monoclinic WSrO4 (P2/c, no. 13) was studied in PBE0, where its theoretical smallest valence-to-conduction band gap at the same k-point equals 5.657 eV.

In the lab, BP (F-43m) shows a smallest direct gap of 4.25 eV (film, photo- and electroreflectance). Within GW (G0W0@r²SCAN), wurtzite BP (P63mc) is found to have a theoretical smallest valence-to-conduction band gap at the same k-point of 3.745 eV.

Within LDA, monoclinic SrH2PbO2BrCl (Cm, no. 8) (uniaxial strain ε = +3% along [100]) is found to have a theoretical smallest valence-to-conduction band gap at the same k-point of 3.058 eV.

Within r²SCAN0, rhombohedral Al2NP (R3m, no. 160) (P = 2.5 GPa) is found to have a theoretical smallest valence-to-conduction band gap at the same k-point of 1.283 eV.

Within HSE, K2PtS2 (Immm) is found to have a theoretical smallest valence-to-conduction band gap at the same k-point of 3.067 eV.

Within DD-PBE0, cubic HfMg2O4 (Fd-3m, no. 227) (P = 4 GPa) is found to have a theoretical smallest valence-to-conduction band gap at the same k-point of 7.475 eV.

monoclinic Mg3BeTe4 (Cm, no. 8) was studied in HSE, where its theoretical smallest valence-to-conduction band gap at the same k-point equals 3.114 eV.

As measured, unstrained HgS (P3121) has a band gap of 2.0 eV (red form). alpha-HgS (+1.6% equibiaxial strain in (11-20), other strain components zero) was studied in PBEsol+D3, where its theoretical smallest valence-to-conduction band gap at the same k-point equals 0.641 eV.

triclinic Cu2SrSiSSe3 (P1, no. 1) was studied in GW (G0W0@r²SCAN), where its theoretical smallest valence-to-conduction band gap at the same k-point equals 2.018 eV.

Within r²SCAN+D3(BJ)+SOC, orthorhombic ordered BaS0.2Se0.8 (Immm, no. 71) is found to have a theoretical smallest valence-to-conduction band gap at the same k-point of 2.419 eV.

Within LDA, trigonal Zn4Cd2S3Se3 (P3m1, no. 156) ((10-10) in-plane biaxial strain of +0.5%) is found to have a theoretical smallest valence-to-conduction band gap at the same k-point of 0.558 eV.

Within HSE12, orthorhombic MoV2O8 (Cmm2, no. 35) (uniaxial strain ε = -2.25% along [010]) is found to have a theoretical smallest valence-to-conduction band gap at the same k-point of 3.154 eV.

Within rVV10, tetragonal ReNCl4 (I4, no. 79) is found to have a theoretical smallest valence-to-conduction band gap at the same k-point of 1.110 eV.

Within HSE, trigonal ordered AlP0.75Sb0.25 (P3m1, no. 156) is found to have a theoretical smallest valence-to-conduction band gap at the same k-point of 1.075 eV.

tetragonal NbNaK2O4 (I-4, no. 82) was studied in HSE, where its theoretical smallest valence-to-conduction band gap at the same k-point equals 5.504 eV.

tetragonal ordered MgSe0.5Te0.5 (I-42d, no. 122) (P = 6 GPa) was studied in HLE16, where its theoretical smallest valence-to-conduction band gap at the same k-point equals 3.950 eV.

Within DD-r²SCANH, rhombohedral Cd5SSeTe3 (R3m, no. 160) (uniaxial strain ε = +0.8% along [0001]) is found to have a theoretical smallest valence-to-conduction band gap at the same k-point of 1.263 eV.

Sc2O2Se (P-3m1) (-3% uniaxial strain along [0001]) was studied in rSCAN, where its theoretical smallest valence-to-conduction band gap at the same k-point equals 2.590 eV.

orthorhombic ZnBeSe2 (Pmn21, no. 31) was studied in DD-r²SCANH, where its theoretical smallest valence-to-conduction band gap at the same k-point equals 3.775 eV.

cubic GaCuC4N4 (P-43m, no. 215) (uniaxial strain ε = +1.5% along [111]) was studied in DD-RSH-CAM, where its theoretical smallest valence-to-conduction band gap at the same k-point equals 7.458 eV.

rhombohedral Cd3Mg2S2Se3 (R3m, no. 160) (cell parameters taken from Mg2Zn3S2Se3) was studied in HSE, where its theoretical smallest valence-to-conduction band gap at the same k-point equals 2.335 eV.

monoclinic Mo2S2SeTe (Cm, no. 8) ((100) in-plane biaxial strain of -2%) was studied in HSEsol, where its theoretical smallest valence-to-conduction band gap at the same k-point equals 1.703 eV.

When In0.75Ga0.25P (P63mc) is measured, the band gap is 1.6 eV (nanostructure, 10 K, photoluminescence assigned to band-to-band emission). monoclinic ordered In0.75Ga0.25P (Pm, no. 6) was studied in HSE, where its theoretical smallest valence-to-conduction band gap at the same k-point equals 1.431 eV.

LiNaNb2O6 (Pmm2) was studied in HISS, where its theoretical smallest valence-to-conduction band gap at the same k-point equals 4.090 eV.

tetragonal CdAg2O4 (I41/a, no. 88) was studied in evGW@r²SCAN, where its theoretical smallest valence-to-conduction band gap at the same k-point equals 2.168 eV.

Within r²SCAN, trigonal Ga3K3S3Te2Se (P31m, no. 157) (cell parameters taken from Tl3Ga3S3Te2Se) (remark: doubtful: a control may not isolate what it is meant to, or may not be quite as described) is found to have a theoretical smallest valence-to-conduction band gap at the same k-point of 0.831 eV.

Measurements on Bi2Se2Te (alloy, R-3m) find a band gap of 0.25 eV (ARPES at 10-80 K). Within r²SCAN+D4, Bi2Se2Te (R3m) is found to have a theoretical smallest valence-to-conduction band gap at the same k-point of 0.658 eV.

When unstrained PtS (P42/mmc) is measured, the optical gap is 0.8 eV (298 K). Within TPSSh, PtS (P42/m) (-4.5% uniaxial strain along [110], other dimensions held) is found to have a theoretical smallest valence-to-conduction band gap at the same k-point of 1.072 eV.

Within HSE, TlCu3O2 (P2) is found to have a theoretical smallest valence-to-conduction band gap at the same k-point of 0.836 eV.

When unstrained SiO2 (P42/mnm) is measured, the optical gap is 8.75 eV (single crystal, 290 K, optical absorption threshold). Within r²SCANh, beta-cristobalite SiO2 (I-42d, no. 122) ((001) in-plane biaxial strain of -0.8%) is found to have a theoretical smallest valence-to-conduction band gap at the same k-point of 7.490 eV, an energy difference ΔE with respect to the unstrained lattice of 0.577 meV atom⁻¹ and a mean in-plane stress σ∥ (positive = tensile) of -0.344 GPa.

Within LDA, H2P2ZrO6 (P-3m1) is found to have a theoretical smallest valence-to-conduction band gap at the same k-point of 4.311 eV.

Within r²SCAN, hexagonal Sr2NCl (P63/mmc, no. 194) (cell parameters taken from Ca2NCl) is found to have a theoretical smallest valence-to-conduction band gap at the same k-point of 1.929 eV.